DFT results

At the optB86b-vdW level, δ-TiH2 shows a formation energy from the elements of -0.53 eV per atom. Experimentally, TiH2 (Fm-3m) has a formation enthalpy of -144.4 kJ/mol (powder, experimental value quoted from a compilation).